Simulation summary

1. Ga₂InN₃ in No. 186: DFT-LDA (remark: doubtful: it includes the strain energy of another functional's geometry) formation energy -0.5 eV atom⁻¹
2. cubic perovskite lanthanum titanium trioxide: LAK (remark: doubtful: it includes the strain energy of another functional's geometry) formation energy -3.5 eV atom⁻¹
3. As₃Cd₂Na₅ in No. 139: r2SCAN meta-GGA formation energy -0.5 eV atom⁻¹
4. ordered LiTa₀.₅Nb₀.₅O₃ in No. 148: DFT (PBEsol) formation energy -2.7 eV atom⁻¹
5. AuFeMn₂O₆ in No. 146: DFT (PBEsol) formation energy -1.2 eV atom⁻¹
6. FeMo₂ in No. 164, P3̄m1 site ordering, fraction of unlike pairs = 42%: r²SCAN+rVV10 (remark: doubtful: it includes the strain energy of another functional's geometry) formation energy 0.2 eV atom⁻¹
7. β-lithium orthophosphate in No. 31: DFT (PBEsol) formation energy -2.5 eV atom⁻¹ [expt.: formation enthalpy -2096 kJ/mol (powder, 298.15 K, evaluated thermochemical data)]
8. CrCuN₂Rb in No. 115: DFT (PBE) (remark: doubtful: it includes the strain energy of another functional's geometry) formation energy 0.0 eV atom⁻¹
9. AlGaO₃ in No. 8: PBE+D3(BJ) (remark: doubtful: it includes the strain energy of another functional's geometry) formation energy -2.4 eV atom⁻¹
10. Cr₃GeO₈ in No. 47: DFT (PBE) formation energy -1.8 eV atom⁻¹
11. InGa3Se4 in P3m1: DFT-LDA formation energy -0.5 eV atom⁻¹
12. ordered PbHf₀.₅Ti₀.₅O₃ in No. 25: DFT (PBEsol) formation energy -2.5 eV atom⁻¹